Simulation summary

ThSbTe [P4/nmm], (001) surface by DFT (r2SCAN) → surface formation energy 0.35 J/m²
Pd4Cu3Al2 [P-3m1] by r2SCAN, from the Fermi surface → directionally averaged Drude plasma energy 5.98 eV
AlLa$_{3}$C$_{3}$ [#51] by DFT (r2SCAN) → bulk modulus 64 GPa
Ta$_{2}$Bi$_{2}$BaO$_{9}$ [#139] by hybrid DFT (HSE06) → cell volume per atom 13.7 Å³/atom [measured: volume 14.09 Å³/atom (diffraction)]
Gd$_{2}$AsO$_{5}$ [#85] by DFT (r2SCAN) → shear modulus 76 GPa, elastic modulus (E) 194 GPa
NbGeAs [#129] by DFT (r2SCAN) → cell volume per atom 17.0 Å³/atom
MnV$_{6}$Ge [#123] by DFT (r2SCAN) → ρ$_{calc}$ 6.88 g/cm^3, energy relative to the most stable decomposition products 85 meV atom⁻¹, energy of cohesion 4.56 eV atom⁻¹, density of states at the Fermi energy 0.60 per eV per atom
double perovskite TiMnLa$_{2}$O$_{6}$ by DFT (r2SCAN) → cell volume per atom 12.7 Å³/atom